Compound	Space group	Case	Theory	Result
LaRu2Si2	I4/mmm	-	PBE	formation energy per atom -0.9 eV/atom
Zn₂TlKF₆	Fm3̄m	-	a hybrid's calculation of manganese's light (HSE06 ΔSCF on r2SCAN+U's structure, scaled to measurement)	Mn²⁺ photoluminescence (PL) energy 2.20 eV
ScBaNaSi₂O₇	P2₁/m	-	r2SCAN	magnetic moment 0.0 μ_B/atom
Sn₂InPtAc	P4/nmm	-	r2SCAN	cell volume per atom 26 A^3/atom
YNaSiSe₄	Ama2	-	r2SCAN	cell volume per atom 26 A^3/atom
0.95 µm layer of doped (1 × 10¹⁵/cm³) AlSb	-	-	PBEsol	energy of formation from the binary constituents 0.0 meV per atom
Sn₂GaCo₂	P3̄m1	spin-restricted	r2SCAN	cell volume per atom 16 A^3/atom
Pb2LuNbO6	R3	-	r2SCAN	magnetic moment 0.0 μ_B/atom
LiBe4AlN4	C2/m	N vacancy	the study of a defect in DD-RSH-CAM (on r2SCAN's structures)	DD-RSH-CAM depth of the anion-vacancy donor level below the CBM 1.41 eV; DD-RSH-CAM acceptor transition level of the defect relative to the valence band maximum 4.85 eV; deepest defect level from the nearest band edge (DD-RSH-CAM) 1.78 eV
Ge defect in Al₃₉Ga₉N₄₈ (−1.5% strain)	-	-	HSE (32% exact exchange)	formation energy relative to the unstrained binary compounds 33 meV per cation
SiC: 4H-SiC with 2 N and 1 O added, and 1 C and 1 Si removed, in charge state −1, structure d5db00	-	-	PBEsol	energy referenced to the starting point -3.81 eV
Au₂Mg	I4/mmm	-	r2SCAN	calculated density 13.17 g/cc; E_compound − E_competing phases 8 meV per atom; energy of cohesion 3.32 eV/atom; density of states at the Fermi level 0.29 per eV per atom